Calculated properties

With LDA (VWN), we obtain for trigonal Hf3S4Se2 [P3m1] a calculated electronic band gap of 0.3 eV.

With B3LYP, we obtain for monoclinic Bi4Sb2Te9 [C2/m] (-3% strain applied along the [010] axis) a calculated electronic band gap of 0.7 eV.

With DFT (PBE), we obtain for tetragonal Sr2ZrSnO6 [I4/m] (remark: doubtful) a reciprocal of the direction-averaged inverse hole effective mass of 2.489 m₀.

With MACE-MPA-0 (machine-learned potential), we obtain for cubic HGaO2 [P213] a cell volume per atom of 8 A^3/atom. In the lab, HGaO2 (Pnma) shows a volume of 8.22 Å³/atom (293 K, diffraction).

Calculations on orthorhombic YAl3N4 [Cmmm] with PET-MAD-S 1.6 (machine-learned potential) yield an enthalpy of formation of -1.4 eV per atom.

With r²SCAN+rVV10, we obtain for hexagonal SiSbAsO7 [P63] (at 20 GPa) a calculated direct band gap of 3.036 eV.

Calculations on monoclinic ordered Sn0.5Si0.5O2 [P21] with PBE0@PBE yield a calculated direct band gap of 5.138 eV.

Calculations on trigonal ordered Mg0.5Cd0.5Se0.75Te0.25 [P3m1] with DFT (PBE) yield a reciprocal of the direction-averaged inverse hole effective mass of 0.419 m₀.

With DFT (PBEsol), we obtain for monoclinic ordered Ta0.6Nb0.4C [Cm] an electronic density of states near the Fermi level (within about 0.2 eV) of 0.805 states/eV per atom.

Calculations on hexagonal ordered In0.5Ga0.5S [P-6m2] with PBEsol+D3(BJ)-ATM (remark: without LO-TO splitting) yield a highest optical phonon frequency at Γ of 341 cm⁻¹.

Calculations on tetragonal lutetium orthoniobate (LuNbO4) [P-4m2] with r2SCAN meta-GGA yield a reciprocal of the direction-averaged inverse hole effective mass of 1.487 m₀.

With DFT (PBEsol), we obtain for rhombohedral Hf5CN4 [R-3m] (under biaxial strain of +3% in the (0001) plane) an a of 3.293 Å, a cell parameter along the c axis of 38.18 Å, a calculated density of 13.35 g/cm^3, a nearest-neighbor distance averaged over all atoms of 2.277 Å, a shortest bond length from N to its first coordination sphere of 2.270 Å and a longest N–X distance (X = first-shell neighbor) of 2.326 Å.

Calculations on cubic Laves phase TiCo2 with DFT (PBEsol) yield a density of states at the Fermi level of 1.457 states/eV per atom.

Calculations on cubic MgMn [Pm-3m] (at the lattice parameters of LiMg) with DFT (PBEsol) yield a nearest-neighbor distance averaged over all atoms of 2.958 Å and an average Mn-site bond length (8 nearest neighbors) of 2.958 Å.

Calculations on rhombohedral ordered AlP0.5As0.5 [R3m] with PBE+D3(BJ) yield a CBM effective mass of 0.32 m₀.

With DFT (PBEsol), we obtain for a 2D slab of PtSe (at the lattice parameters of PtTe) (remark: without LO-TO splitting) a highest optical phonon frequency at Γ of 198 cm⁻¹.

With PBE+D3(BJ), we obtain for monoclinic InTaCl8 [P2] (under biaxial strain of +1.5% in the (010) plane) an energy relative to the unstrained structure of 0.445 meV/atom and a ⟨σ∥⟩ (tension positive) of 0.259 GPa.

Calculations on tetragonal ordered InP0.2As0.8 [I-4] (-2% strain applied along the [100] axis) with DFT-LDA yield an energy relative to the unstrained structure of 1.917 meV/atom and a uniaxial stress σ (positive in tension) of -1.112 GPa.

With HSE06@PBE, we obtain for rhombohedral ordered RuGe0.25Si0.75 [R3] (under biaxial strain of -3% in the (0001) plane) (remark: doubtful: the step to a band edge, which was taken from another method's bands, may not hold here) a calculated direct band gap of 0.274 eV.

Calculations on tetragonal Co2Pt3Si10 [I4/mmm] (at 3 GPa) with PET-MAD-S 1.6 (machine-learned potential) yield a cell volume per atom of 14 A^3/atom.

With DFT (PBE), we obtain for BaTlSiH [P3m1] an enthalpy of formation of -0.2 eV per atom.

Calculations on monoclinic CoTeO4 [P21/c] with PBE+U yield a magnetic moment of 0.0 μB per atom.

With PET-OMat-S (machine-learned potential), we obtain for orthorhombic RuV3O8 [Cmmm] (remark: doubtful: it relaxed to a cell whose proportions differ from the given one's by over 8%) an incompressibility of 224 GPa.

With r2SCAN meta-GGA, we obtain for a 2D slab of arsenic(III) selenide (As2Se3) (biaxial in-plane strain ε = +2.4%) (remark: doubtful: it relaxed to a cell whose proportions differ from the given one's by over 8%) a calculated direct band gap of 2.303 eV.